Computed values

* Zr2NbN3 (space group P-3m1): r2SCAN meta-GGA a-axis length 3.208 angstrom, c lattice constant 7.801 angstrom, density 7.580 g/cm³, ⟨d_NN⟩ 2.255 angstrom
* Hf6NiGe2 (space group P-62m), +1% uniaxial deformation along [0001]: r2SCAN meta-GGA a-axis length 7.450 angstrom, c lattice constant 3.554 angstrom, density 12.39 g/cm³, ⟨d_NN⟩ 2.734 angstrom, shortest Hf–neighbor distance in the first coordination shell 2.571 angstrom, distance from hafnium to the furthest atom in its first coordination sphere 3.554 angstrom
* SnSi7C8 (space group P-4m2): r2SCAN meta-GGA a-axis length 3.136 angstrom, c lattice constant 17.83 angstrom, density 3.896 g/cm³, ⟨d_NN⟩ 1.909 angstrom
* Mo2IrRh (space group P4/mmm): r2SCAN meta-GGA a-axis length 2.740 angstrom, c lattice constant 3.894 angstrom, density 13.83 g/cm³, ⟨d_NN⟩ 2.740 angstrom, average distance d_avg from Ir to the 12 nearest atoms 2.745 angstrom, average distance d_avg from Rh to the 12 nearest atoms 2.745 angstrom
* YInO3 (space group Pnma): HSE06 hybrid DFT a-axis length 5.780 angstrom, b lattice parameter 8.145 angstrom, c lattice constant 5.471 angstrom, density 6.491 g/cm³, ⟨d_NN⟩ 2.162 angstrom, shortest In–neighbor distance in the first coordination shell 2.124 angstrom
* ordered Ba0.25Ca0.75Si2 (space group R32): r2SCAN meta-GGA a-axis length 9.201 angstrom, c lattice constant 11.03 angstrom, density 2.971 g/cm³, ⟨d_NN⟩ 2.625 angstrom
* Hf2TiInC (space group P4/mmm): r2SCAN meta-GGA a-axis length 4.504 angstrom, c lattice constant 4.244 angstrom, density 10.26 g/cm³, ⟨d_NN⟩ 2.368 angstrom
* PtCu2Al (space group F-43m): r2SCAN meta-GGA a-axis length 5.938 angstrom, density 11.08 g/cm³, ⟨d_NN⟩ 2.571 angstrom
* ZrAs2O6F2 (space group P-3m1), at 4 GPa: HSE06+D3 a-axis length 5.714 angstrom, c lattice constant 5.001 angstrom, density 4.405 g/cm³, ⟨d_NN⟩ 1.696 angstrom, shortest F–neighbor distance in the first coordination shell 1.708 angstrom, distance from fluorine to the furthest atom in its first coordination sphere 1.708 angstrom
* ordered InAs0.25Sb0.75 (space group P3m1): r2SCAN meta-GGA a-axis length 4.548 angstrom, c lattice constant 14.97 angstrom, density 5.570 g/cm³, ⟨d_NN⟩ 2.764 angstrom
* CsRbTe (space group P4/nmm): r2SCAN meta-GGA a-axis length 6.186 angstrom, c lattice constant 8.767 angstrom, density 3.425 g/cm³, ⟨d_NN⟩ 3.769 angstrom, shortest Rb–neighbor distance in the first coordination shell 3.722 angstrom, distance from rubidium to the furthest atom in its first coordination sphere 3.722 angstrom
* ZnHfN2 (space group P3m1): r2SCAN meta-GGA a-axis length 3.246 angstrom, c lattice constant 5.281 angstrom, density 9.369 g/cm³, ⟨d_NN⟩ 2.028 angstrom
* BaMnSO (space group P2_1/m), biaxial ε_∥ = +1%, (010) plane: HSE06 hybrid DFT a-axis length 4.130 angstrom, b lattice parameter 6.136 angstrom, c lattice constant 6.859 angstrom, density 4.814 g/cm³, ⟨d_NN⟩ 2.340 angstrom, shortest Mn–neighbor distance in the first coordination shell 1.987 angstrom
* Ti2W3 (space group R-3m): r2SCAN meta-GGA a-axis length 4.485 angstrom, c lattice constant 13.72 angstrom, density 13.49 g/cm³, ⟨d_NN⟩ 2.702 angstrom
* Sc3CoIn2 (space group P4/mmm), biaxial ε_∥ = -1.2%, (110) plane: DFT (PBEsol) a-axis length 3.195 angstrom, c lattice constant 11.17 angstrom, density 6.169 g/cm³, ⟨d_NN⟩ 2.850 angstrom, shortest Co–neighbor distance in the first coordination shell 2.676 angstrom, distance from cobalt to the furthest atom in its first coordination sphere 2.715 angstrom
* alpha-As2Te3 (space group C2/m), -4.5% uniaxial deformation along [001]: r2SCAN+D3(BJ) a-axis length 14.72 angstrom, b lattice parameter 4.072 angstrom, c lattice constant 9.521 angstrom, density 6.225 g/cm³, ⟨d_NN⟩ 2.714 angstrom, shortest Te–neighbor distance in the first coordination shell 2.640 angstrom [expt.: As2Te3 (C2/m): a = 14.4 Å (300 K, on the paper's own axes); unstrained As2Te3 (C2/m): density = 6 g/cm³ (300 K)]
* Mn2CoGa (space group F-43m), +2.4% biaxial strain in the (111) plane: r2SCAN meta-GGA a-axis length 5.966 angstrom, density 7.469 g/cm³, ⟨d_NN⟩ 2.508 angstrom, shortest Mn–neighbor distance in the first coordination shell 2.496 angstrom, distance from manganese to the furthest atom in its first coordination sphere 2.612 angstrom, strain perpendicular to the (111) plane -1.166 % [expt.: unstrained Mn2CoGa (F-43m): a = 5.869 Å (295 K, powder X-ray diffraction)]
* TiO2-II (space group Pbcn): r2SCAN meta-GGA a-axis length 4.546 angstrom, b lattice parameter 5.513 angstrom, c lattice constant 4.894 angstrom, density 4.325 g/cm³, ⟨d_NN⟩ 1.869 angstrom, shortest O–neighbor distance in the first coordination shell 1.869 angstrom [expt.: a = 4.531, b = 5.501, c = 4.906 Å (powder, on the paper's own axes), density = 4.39 g/cm³ (srilankite)]
* Pd2B (space group Pnnm), +2% uniaxial deformation along [001]: r2SCAN meta-GGA a-axis length 4.686 angstrom, b lattice parameter 5.095 angstrom, c lattice constant 3.209 angstrom, density 9.693 g/cm³, ⟨d_NN⟩ 2.123 angstrom, shortest Pd–neighbor distance in the first coordination shell 2.123 angstrom [expt.: Pd2B (Pnnm): a = 4.692, b = 5.127, c = 3.11 Å (diffraction, on the paper's own axes); unstrained Pd2B (orthorhombic, Pnnm): density = 9.93 g/cm³ (theoretical density from lattice)]
* WFe3Si2 (space group P4/mmm): r2SCAN meta-GGA a-axis length 2.717 angstrom, c lattice constant 8.976 angstrom, density 10.21 g/cm³, ⟨d_NN⟩ 2.382 angstrom, average distance d_avg from W to the 12 nearest atoms 2.656 angstrom
* PtGe2 (space group Pnnm), +2% biaxial strain in the (001) plane: r2SCAN meta-GGA a-axis length 5.879 angstrom, b lattice parameter 6.357 angstrom, c lattice constant 2.893 angstrom, density 10.45 g/cm³, ⟨d_NN⟩ 2.540 angstrom, shortest Ge–neighbor distance in the first coordination shell 2.533 angstrom [expt.: PtGe2 (Pnnm): a = 5.779, b = 6.197, c = 2.914 Å (diffraction, on the paper's own axes)]
* SnI2 (space group P3m1): r2SCAN+rVV10 a-axis length 4.473 angstrom, c lattice constant 21.12 angstrom, density 5.071 g/cm³, ⟨d_NN⟩ 3.184 angstrom, shortest I–neighbor distance in the first coordination shell 3.183 angstrom, distance from iodine to the furthest atom in its first coordination sphere 3.184 angstrom [expt.: SnI2 (monoclinic, C2/m): density = 5285 kg/m³, or 5.285 g/cm³ (298 K)]
* ZrPdSi (space group P-62m): r2SCAN meta-GGA a-axis length 6.640 angstrom, c lattice constant 3.884 angstrom, density 7.583 g/cm³, ⟨d_NN⟩ 2.601 angstrom
* SrMn2Sb2 (space group P-3m1): DFT (PBEsol) (remark: not the ground state) a-axis length 4.260 angstrom, c lattice constant 7.897 angstrom, density 5.901 g/cm³, ⟨d_NN⟩ 2.737 angstrom, shortest Sr–neighbor distance in the first coordination shell 3.277 angstrom, distance from strontium to the furthest atom in its first coordination sphere 3.277 angstrom [expt.: a = 4.58, c = 7.73 Å (single crystal, 120 K, single-crystal XRD)]